[r2SCAN+rVV10] monoclinic Mg3Se2S (space group Cc, No. 9): lattice thermal conductivity along a at 300 K by the Boltzmann equation in r2SCAN = 13.15 W/(m K), lattice thermal conductivity along b at 300 K by the Boltzmann equation in r2SCAN = 11.11 W/(m K), lattice thermal conductivity along c at 300 K by the Boltzmann equation in r2SCAN = 12.95 W/(m K), free path beyond which half of the heat is carried at 300 K by the Boltzmann equation in r2SCAN = 133.0 nm, mean lattice thermal conductivity with one isotope of each element at 300 K by the Boltzmann equation in r2SCAN = 12.87 W/(m K), share of the heat-carrying phonons' scattering that is by four-phonon collisions at 300 K by the Boltzmann equation in r2SCAN = 10.2 %
[HSE] tetragonal Zr3GeO8 (space group I-42m, No. 121): calculated least direct gap = 5.93 eV, calculated band gap with spin-orbit coupling = 5.72 eV
[r²SCAN] orthorhombic MoCoB (space group Pnma, No. 62), (0 1 3)-oriented surface, treated as non-magnetic: work function = 4.6 eV
[r²SCAN] Th5CSb3 (space group P63/mcm), (11-20) surface: surface energy = 1.1 J/m²
[r2SCAN+rVV10] half-Heusler ZrCoBi: volume = 20 Å³ per atom
[r²SCAN] cubic La2Bi2O7 (space group Fd-3m, No. 227): contrast of the reflectance between polarisations at 633 nm = 0 points, mean ε2 of the transitions between bands from 800 to 2500 nm = 0.3, mean absorption of a small sphere in water from 700 to 1350 nm = 0.6 μm² per μm³, mean absorption of a small sphere in water from 400 to 700 nm = 4.4 μm² per μm³
[strained cells' levels (r2SCAN, without spin-orbit coupling)] orthorhombic LuAgSe2 (space group P212121, No. 19): holes' deformation potential = 1.5 eV
[Boltzmann equation in r2SCAN, with Ca's mass set to 137.3] hexagonal Ca3(BO3)As (space group P63/mmc, No. 194), temperature: 300, mass of: Ca, mass: 137.3: share of the lattice thermal conductivity that is tunnelling between modes at 300 K by the Boltzmann equation in r2SCAN, with one element's mass changed = 7.70 %, share of the heat-carrying phonons' scattering that is by four-phonon collisions at 300 K by the Boltzmann equation in r2SCAN, with one element's mass changed = 7.5 %, free path beyond which half of the heat is carried at 300 K by the Boltzmann equation in r2SCAN, with one element's mass changed = 28.0 nm, lattice thermal conductivity along a at 300 K by the Boltzmann equation in r2SCAN, with one element's mass changed = 2.07 W/(m K), lattice thermal conductivity along b at 300 K by the Boltzmann equation in r2SCAN, with one element's mass changed = 2.07 W/(m K), lattice thermal conductivity along c at 300 K by the Boltzmann equation in r2SCAN, with one element's mass changed = 2.43 W/(m K)
[DD-RSH-CAM] cubic SrSm2O4 (space group Fd-3m, No. 227) (remark: 4f levels left out): calculated excess of the least direct gap over the band gap by DD-RSH-CAM = 0.12 eV
[G0W0@r2SCAN, with spin-orbit coupling where it matters, averaged at 300 K, over all directions] orthorhombic In4Te3 (space group Pnnm, No. 58): mean electron mass by G0W0 = 0.171 mₑ
[r²SCAN] orthorhombic AuSi (space group Pnma, No. 62): bulk modulus = 98 GPa
[r²SCAN] orthorhombic ZrGe (space group Pnma, No. 62): phonon-limited resistivity at 300 K along the best direction in r2SCAN, with any correction for spin-orbit coupling = 25.22 μΩ cm
[Eliashberg theory (on r2SCAN's linear response, with PBEsol's spin-orbit correction)] TaSn2 (space group Fddd): Sommerfeld coefficient γ in r2SCAN, with any correction for spin-orbit coupling = 6.66 mJ/(mol K²), superconducting temperature by anisotropic Eliashberg theory in r2SCAN, with any correction for spin-orbit coupling = 5.3 K, electron-phonon coupling λ = 0.90, superconducting temperature by isotropic Eliashberg theory in r2SCAN, with any correction for spin-orbit coupling = 4.7 K, spread of the superconducting gap over the Fermi surface in r2SCAN, with any correction for spin-orbit coupling = 68 %, London penetration depth without defects in r2SCAN, with any correction for spin-orbit coupling = 81 nm
[r²SCAN] monoclinic La2GaN3 (space group C2/c, No. 15): electron mass in the lightest direction = 0.94 mₑ, electron mass in the heaviest direction = 1.60 mₑ, electrons' distance to the next band at their edge = 0.11 eV, electrons' least distance to the next band, among the states near their edge = 0.00 eV, distance from the electrons' edge to the other spin's = 0.00 eV, hole mass in the lightest direction = 0.58 mₑ
[MPB, on r2SCAN with the gap of HSE06] α-quartz SiO2 (space group P3221, No. 154): shortest wavelength at which a waveguide's dispersion is anomalous = 714 nm
[r²SCAN] Y3Sc2Ge3 (space group P63/mcm) (remark: the magnetic order is undecided): net magnetic moment = 0.1 μB per atom
[r²SCAN] orthorhombic Fe5Co6Si (space group Immm, No. 71): calculated band gap = 0.0 eV
[HSE] orthorhombic CuGePS (space group Pca21, No. 29): calculated least direct gap = 1.57 eV
[r²SCAN] orthorhombic Tm2CdPb3 (space group Cmmm, No. 65), (1 1 1)-oriented surface: surface energy = 0.8 J/m²
[Eliashberg theory (on r2SCAN's linear response, with PBEsol's spin-orbit correction)] tetragonal In3SbSe2 (space group I4/mmm, No. 139): coherence length without defects in r2SCAN, with any correction for spin-orbit coupling = 221 nm, product of λ and the phonons' mean square energy in r2SCAN, with any correction for spin-orbit coupling = 88 meV², logarithmic mean energy of the phonons that couple = 9.5 meV
[r2SCAN+rVV10] rhombohedral Lu4S3 (space group R-3m, No. 166): formation energy = -1.8 eV per atom
[HSE] monoclinic InAsTe3 (space group P21/c, No. 14): formation energy = -0.1 eV per atom
[r²SCAN] monoclinic Y2RhSi2 (space group C2/m, No. 12): largest atomic moment = 0.17 μB, magnetisation = 0.07 T, size of the spin polarisation at Fermi level = 29 %
[r2SCAN+rVV10] orthorhombic Cu2CdGeTe2Se2 (space group Fmm2, No. 42): free path beyond which half of the heat is carried at 300 K by the Boltzmann equation in r2SCAN = 101.7 nm, share of the heat-carrying phonons' scattering that is by four-phonon collisions at 300 K by the Boltzmann equation in r2SCAN = 17.1 %
[Boltzmann equation in PET-MAD, on a structure that the potential relaxed and DFT didn't] cubic CdTe (space group F-43m, No. 216), temperature: 300: mean lattice thermal conductivity at 300 K by the Boltzmann equation in a learned potential = 5.59 W/(m K), lattice thermal conductivity in its best direction at 300 K by the Boltzmann equation in a learned potential = 5.59 W/(m K), lattice thermal conductivity in its worst direction at 300 K by the Boltzmann equation in a learned potential = 5.59 W/(m K), ratio of the best direction's lattice thermal conductivity to the worst's at 300 K by the Boltzmann equation in a learned potential = 1.00, mean lattice thermal conductivity with one isotope of each element at 300 K by the Boltzmann equation in a learned potential = 5.72 W/(m K), mean width of the phonons, as a share of their frequency, at 300 K by the Boltzmann equation in a learned potential = 3.15 % [lab value: thermal conductivity 6.3 W/(m K) (cubic, 300 K)]
[HSE] t-ZrO2: highest vibration at Γ, without the longitudinal shift, in HSE06 = 660 cm⁻¹, strength of the strongest infrared line in HSE06 = 1887 km/mol per formula unit, strength per volume of all the infrared lines in HSE06 = 111.45 km/mol per Å³, share of the strongest infrared line in the strength of all, in HSE06 = 51 %, frequency of the strongest infrared line in HSE06 = 440 cm⁻¹ [lab value: highest zone-centre phonon 648 cm⁻¹ (tetragonal, powder, Raman spectroscopy)]
[GGA-PBEsol] tetragonal PbTiO3: bulk modulus = 72 GPa [lab value: bulk modulus 81.56 GPa]
[HSE] tetragonal ZrOTe (space group P4/nmm, No. 129): formation energy = -2.3 eV per atom
[r2SCAN0] cubic Dy2Ti2O7 (space group Fd-3m, No. 227) (remark: 4f levels left out): calculated band gap = 5.7 eV
[GGA-PBEsol] tetragonal Co4Be3B (space group P4/mmm, No. 123), (2 0 3)-oriented surface: surface energy = 3.2 J/m²
[r²SCAN] cubic Sr3Ge4O12 (space group Im-3m, No. 229): spin polarisation of the current, negative for the minority spin = -93 %, lowest plasma frequency of any direction = 2.04 eV, highest plasma frequency of any direction = 2.04 eV, resistivity times mean free path = 30.6 10⁻¹⁶ Ω m², resistivity times mean free path, along the best axis = 30.6 10⁻¹⁶ Ω m², resistivity times mean free path, along the worst axis = 30.6 10⁻¹⁶ Ω m²
[r²SCAN] orthorhombic BaRhIn4 (space group Pmma, No. 51): formation energy = -0.5 eV per atom